Computed values

formula; space group; measured; method; bulk modulus B_0 [GPa]
orthorhombic Nb₄SiTe₄; No. 55; -; r²SCAN; 20
Nd2Zn2Ga3; Cmcm; -; r²SCAN; 78
orthorhombic TmHg₅; No. 65; -; r²SCAN; 57
monoclinic Li₃CrV₄O₈; No. 12; -; r2SCAN+U; 145
Na3SiTe3; P21/c; -; r²SCAN; 19
rhombohedral In₅Te₆; No. 166; -; r2SCAN+rVV10; 35
orthorhombic CsNdZnTe₃; No. 63; -; r²SCAN; 19
orthorhombic Ag₃PS₄; No. 31; -; r²SCAN; 44
orthorhombic DyGa; No. 63; -; r²SCAN; 74
FePO₄-II; -; bulk modulus = 104 GPa (high-pressure neutron powder diffraction); r2SCAN+U; 111
orthorhombic Cd₂ZnO₃; No. 44; -; r²SCAN; 119
Tb2Rh3Sn5; Cmc21; -; r²SCAN; 110
NaPbF3; R3c; -; r²SCAN; 34
monoclinic Ba₃LaO₄; No. 12; -; r²SCAN; 84
orthorhombic LiGaSe₂; -; -; r2SCAN+rVV10; 41
tetragonal Rb₂MgSnTe₄; No. 121; -; r2SCAN+rVV10; 20